{"formula": "Sn4S6SeTe", "sg": "P3m1", "case": "Se_Sn^{×} center (site 4 of 4), 36-atom cell", "xc": "rVV10", "density of states within about 0.4 eV of the Fermi level [states/eV per atom]": 0.219}
{"formula": "Sr4GeTeI2", "sg": "P2/m", "case": "Te_Sr^{×} center (next to 2 Ge, 3 I and 1 Te), 32-atom cell, from the pure elements", "xc": "PET-OMat-S (machine-learned potential)", "formation energy [eV]": 0.50}
{"formula": "NiAl3", "sg": "Pmmm", "case": "Ga_Al center (next to 10 Al and 2 Ni), 1 in 24", "xc": "r²SCAN", "lattice constant a [Å]": 2.765, "lattice constant b [Å]": 3.597, "lattice constant c [Å]": 5.539, "mean distance from the doped site to its 12 nearest neighbours [Å]": 2.745, "change in volume per atom [%]": 0.038}
{"formula": "MgZnGe2P4", "sg": "I-4", "xc": "PET-OMat-S (machine-learned potential)", "formation energy [eV/atom]": -0.26}
{"formula": "Ga3AlP4", "sg": "C2221", "case": "Pb substituting for Al, 1 in 8", "xc": "PET-OMAD-S (machine-learned potential)", "substitution energy [eV]": 2.09}
{"formula": "KN3", "sg": "R-3m", "case": "(11-20) face, 4.1 Å film", "xc": "optB88-vdW", "ionization energy [eV]": 5.12}
{"formula": "Ag9Cu", "sg": "Pmmm", "case": "(110) face, 6.9 Å film", "xc": "PET-OMat-S (machine-learned potential)", "surface energy [J/m2]": 0.74}
{"formula": "TaV3Te8", "sg": "P-6m2", "case": "neutral vanadium antisite on the Te site (site 2 of 4), 36-atom cell", "xc": "rVV10", "density of states within about 0.4 eV of the Fermi level [states/eV per atom]": 0.633, "spin polarisation near the Fermi level [%]": -7.79, "net spin moment of the cell [μB]": 10.46, "largest spin moment on one atom [μB]": 2.074}
{"formula": "HfMoCN", "sg": "P31m", "case": "Cr_Mo center (6-fold site), 11.1% Cr", "xc": "v2-sregTM", "density of states within about 0.4 eV of the Fermi level [states/eV per atom]": 0.431}
{"formula": "Ba2ZrS2Te2", "sg": "I4/mmm", "case": "Te_i^{×} center, 35-atom cell, from the pure elements", "xc": "GGA-PBEsol", "formation energy [eV]": 1.18}
{"formula": "TaNb3C4", "sg": "Pm-3m", "case": "W substituting for Ta, 1 in 4", "xc": "GGA-PBEsol", "density of states within about 0.4 eV of the Fermi level [states/eV per atom]": 0.352}
{"formula": "Ti2CAs", "sg": "R-3m", "case": "(11-20) surface, 4.8 Å film", "xc": "r²SCAN", "density of states within about 0.2 eV of the Fermi level [states/eV per atom]": 0.498}
{"formula": "RbK2I3", "sg": "Immm", "case": "(010) face, 10.7 Å film", "xc": "r²SCAN", "ionization energy [eV]": 5.89}
{"formula": "BaIrSbO6", "sg": "P312", "xc": "HSE", "mean electron effective mass [m_e]": 2.13}
{"formula": "HfTi3As2P2", "sg": "P3m1", "case": "Se_P center (next to 6 Ti), 1 in 8", "xc": "vdW-DF-cx", "remark": "doubtful: it includes the strain energy of another functional's geometry", "substitution energy [eV]": 0.46}
{"formula": "In2MnZnF6", "sg": "Fm-3m", "case": "Cd substituting for Zn, 1 in 4", "xc": "PBEsol+DMFT", "largest lasting moment of a d shell in the paramagnet [μB]": 4.914, "largest instantaneous moment of a d shell [μB]": 4.922}
{"formula": "CuI", "sg": "P-3m1", "xc": "rVV10", "computed smallest direct gap [eV]": 1.339, "measured": "CuI (F-43m): band gap = 2.95 eV"}
{"formula": "Ga4AlPSb4", "sg": "R3m", "xc": "GGA-PBEsol", "volume [Å³/atom]": 26.9}
{"formula": "RbKSb2S4", "sg": "C2", "case": "(100) surface, 7.6 Å film", "xc": "AM05", "remark": "doubtful: it includes the strain energy of another functional's geometry", "surface energy [J/m2]": 0.19}
{"formula": "La4Pd2Ag5", "sg": "P2/m", "case": "(100) face, 14.8 Å film", "xc": "mBEEF", "density of states within about 0.2 eV of the Fermi level [states/eV per atom]": 0.762}
{"formula": "Pt3Ni2Au", "sg": "P4/mmm", "case": "(110) face, 3.9 Å film", "xc": "PBEsol+DMFT", "largest lasting moment of a d shell in the paramagnet [μB]": 0.596, "largest instantaneous moment of a d shell [μB]": 1.079, "mass enhancement of the quasiparticles": 1.774}
{"formula": "CdTe", "sg": "Pnma", "case": "(001) face, 15.3 Å film", "xc": "r²SCAN", "ionization energy [eV]": 5.51, "measured": "CdTe (F-43m): ionisation energy = 5.8 eV"}
{"formula": "Zr2Mo2C3", "sg": "R3m", "case": "V_Zr^{×} center (6-fold site), 28-atom cell, from the pure elements", "xc": "HSE", "remark": "doubtful: it includes the strain energy of another functional's geometry", "formation energy [eV]": 4.95}
{"formula": "Rb2LaOsO6", "sg": "Fm-3m", "case": "Zr substituting for La, 1 in 4", "xc": "AM05", "remark": "doubtful: it includes the strain energy of another functional's geometry", "substitution energy [eV]": 0.16}